With r²SCAN, we obtain for Zn2PN3 (Cmc21) (-2.4% uniaxial strain along [100]) a hole conductivity effective mass (directional harmonic mean) of 0.846 mₑ, a strain-induced change in total energy of 5.495 meV/atom and a σ (uniaxial, tension positive) of -7.019 GPa.

Calculations on tetragonal MgAg₂Sn (P4/mmm) with rMGGAC (remark: doubtful) yield a mean Fermi velocity ⟨vF⟩ of 10.23 10⁵ m/s.

With MACE-MPA-0 (machine-learned potential), we obtain for tetragonal AgAlSiO₄ (I4̄) (remark: without LO-TO splitting) a highest-frequency Γ mode without LO–TO splitting of 1037 cm-1.

Calculations on rhombohedral Au₄In₃Sn₃Sb₂ (R3m) with r²SCAN yield an a of 4.653 Å, a lattice constant c of 48.16 Å, a density of 9.555 g/cm³ and an average distance from each atom to its closest neighbor of 2.866 Å.

With r²SCAN, we obtain for Zn6S5Se (R3m) a hole conductivity effective mass (directional harmonic mean) of 0.457 mₑ.

Calculations on TiFeN (P4/nmm) (spins 90° spiral) with r²SCAN yield a magnetic moment of 0.00 μB per atom.

Calculations on Pb5SSeTe3 (R3m) with r²SCAN yield a density of 6.087 g/cm³, an average distance from each atom to its closest neighbor of 2.940 Å, an a of 4.319 Å, a lattice constant c of 77.48 Å and a mean bond length between the Pb site and its 4 nearest neighbours of 3.110 Å.

With M06-SX, we obtain for trigonal Ac₂SeTeH₂ (P3̄m1) a calculated band gap of 3.03 eV.

Calculations on rhombohedral Sb₄Te₃ (R3̄m) with SevenNet-l3i5+D3(BJ) (machine-learned potential) yield a volume of 31.0 Å^3/atom. Experiment gives it a volume of 31.50 Å³/atom (293 K, diffraction).

With PBEsol, we obtain for monoclinic Sr₂PtI (P2₁/m) an a of 6.254 Å, a b lattice parameter of 4.473 Å, a lattice constant c of 9.185 Å, a density of 6.534 g/cm³, an average distance from each atom to its closest neighbor of 3.112 Å and a conventional unit cell angle β of 100.4 deg.

With PBEsol, we obtain for trigonal La₂Al₂Pb₃Ge (P3m1) (-0.8% uniaxial strain parallel to [112̄0]) an a of 4.852 Å, a lattice constant c of 10.85 Å, a density of 7.754 g/cm³, an average distance from each atom to its closest neighbor of 2.935 Å, a minimum first-shell coordination distance d_min of Pb of 2.802 Å and a distance from Pb to its farthest first-shell neighbor of 2.868 Å.

Calculations on monoclinic MoZr₅N₅ (C2/m) with MS-B86bl (remark: doubtful: it includes the strain energy of another functional's geometry) yield a formation energy per atom of -1.22 eV per atom.